DFT results

[PBEsol] SnSi7GeC (No. 8): theoretical electronic band gap = 0.0 eV
[SG4] Al4PAs2Sb (No. 121): enthalpy of formation = -0.3 eV/atom
[vdW-DF3-opt1] Pb2SnS3, (100)-oriented slab, approximately 8 Å thick, {110} in cubic notation, with cadmium replacing the outermost lead: ionization potential = 5.2 eV
[BLYP] MnPd5S (No. 123): DOS within ~0.4 eV of EF = 0.466 states/eV per atom, spin polarization around the Fermi energy = 12.51 %, largest local spin magnetic moment μ_spin = 4.036 Bohr magnetons
[PET-MAD-S 1.6 (machine-learned potential)] TiVSn (No. 139), (001) facet, film thickness 14.3 Å: surface energy σ = 1.2 J m-2
[rVV10] lithium hafnium chloride (No. 148), free-standing 2D crystal, 1L: enthalpy of formation = -2.0 eV/atom
[r2SCAN] Sc5HfCu4 (P4/mmm), Nb substituting for Hf, 1 in 4: DOS within ~0.4 eV of EF = 0.823 states/eV per atom
[r2SCAN] NbRhNi2 (No. 59), ruthenium replacing rhodium (Ru_Rh), 1/8 substitution: DOS within ~0.4 eV of EF = 0.652 states/eV per atom
[HISS+SOC] Be4CdTe5 (I-4m2), (100) surface, 8.1 Å film: ionization potential = 5.5 eV
[HSE06] Si7Ge4Sn3 (No. 8): theoretical width of the largest electronic gap close to EF = 0.801 eV, theoretical HOMO-LUMO energy gap ΔEHL = 0.801 eV
[r2SCAN] cadmium pyroniobate (No. 12): optical transition energy (median) = 7.848 eV
[PBEsol] BaGaF5 (No. 15): volume per atom = 18 A^3/atom; vs lab value: BaGaF5 (P212121): volume = 14.02 Å³/atom (diffraction)
[r2SCAN+SOC] BaPdZn2 (No. 160), (11-20) facet, film thickness 8.8 Å (remark: doubtful: it includes the strain energy of another functional's geometry): surface energy σ = 0.8 J m-2
[PBEsol] K3MoO3F3 (No. 146), chlorine replacing oxygen (Cl_O), 1/12 substitution (remark: doubtful: two programs disagree under PBEsol): largest local spin magnetic moment μ_spin = 0.475 Bohr magnetons
[mBEEF] ordered Hf0.25Zr0.75C (No. 166): DOS within ~0.4 eV of EF = 0.136 states/eV per atom
[LDA] Cs2HgClBr3 (No. 71), (100) facet, film thickness 8.2 Å (remark: doubtful: it includes the strain energy of another functional's geometry): surface energy σ = 0.2 J m-2
[PBEsol] Sc4Al2As5Se (No. 1): crystallographic density Dx = 4.886 g/cm^3, average nearest-neighbor distance ⟨dNN⟩ = 2.616 Å, unit-cell parameter a = 6.556 Å, lattice parameter b = 6.560 Å, cell parameter along the c axis = 6.624 Å, mean interatomic distance between scandium and its 6 nearest neighbouring atoms = 2.714 Å
[PBEsol] TiV3O8 (No. 1), aluminum replacing vanadium (Al_V) (site 1 of 3), 1/9 substitution (remark: doubtful: it relaxed to a cell whose proportions differ from the given one's by over 8%): DOS within ~0.4 eV of EF = 0.380 states/eV per atom, spin polarization around the Fermi energy = 80.65 %, total spin moment ms of the cell = 7 Bohr magnetons, largest local spin magnetic moment μ_spin = 0.841 Bohr magnetons
[r2SCAN] Co4Ni5 (No. 139), (100) facet, film thickness 3.7 Å: average nearest-neighbor distance ⟨dNN⟩ = 2.309 Å, film thickness t from the outermost nuclear positions = 2.293 Å, closest atom–atom distance = 2.192 Å
[r2SCAN] La2GaSi5 (No. 38): theoretical electronic band gap = 0.0 eV
[r2SCAN] Ti2IrO5 (C2/m): unit-cell parameter a = 9.803 Å, lattice parameter b = 3.954 Å, cell parameter along the c axis = 9.757 Å, crystallographic density Dx = 6.462 g/cm^3, average nearest-neighbor distance ⟨dNN⟩ = 1.951 Å, lattice parameter β (conventional cell) = 90.37 degrees
[HSE06] Sc5CoGa4 (No. 123), (110) facet, film thickness 6.8 Å (remark: doubtful: it includes the strain energy of another functional's geometry): surface energy σ = 1.4 J m-2
[LDA] MoZn3 (No. 221), neutral molybdenum antisite on the zinc site (Mo_Zn), 32-atom host supercell: DOS within ~0.4 eV of EF = 0.385 states/eV per atom
[PBEsol] Au5Ag4 (No. 139), neutral vacancy on the silver sublattice (V_Ag), 27-atom host supercell: DOS within ~0.4 eV of EF = 0.246 states/eV per atom
[r2SCAN] K2NiF4-type distrontium ruthenate, antimony replacing ruthenium (Sb_Ru), 1/5 substitution: DOS within ~0.4 eV of EF = 0.363 states/eV per atom
[r2SCAN] Cd5HgSe6 (No. 146), phosphorus replacing selenium (P_Se) (site 3 of 4), 1/12 substitution: energy of substitution = 2.3 eV
[PET-OMAD-S (machine-learned potential)] Y2IrIn (No. 123), neutral yttrium antisite on the iridium site (Y_Ir), vs. pure elements, 32 atoms/cell: defect formation energy = 2.3 eV
[HISS] YNi2Zn4 (I4/mmm), (101) surface, 11.7 Å film: theoretical electronic band gap = 0.0 eV
[r2SCAN] Co2Ni4Cu3Pt (No. 5): total magnetic moment per atom = 0.6 μ_B/atom
[optB88-vdW] YPtPdIn (No. 186), neutral vacancy on the palladium sublattice (V_Pd), vs. pure elements, 32 atoms/cell (remark: doubtful: it includes the strain energy of another functional's geometry): defect formation energy = 1.4 eV
[SevenNet-l3i5 (machine-learned potential)] Ga2Si2O7 (No. 14), (010) facet, film thickness 4.7 Å: surface energy σ = 0.9 J m-2
[HSE06] Mg4Zn4S5Te3 (P3m1), Bi substituting for Te (site 3 of 3), 1 in 9 (remark: doubtful): total spin moment ms of the cell = 0.000 Bohr magnetons, largest local spin magnetic moment μ_spin = 0.000 Bohr magnetons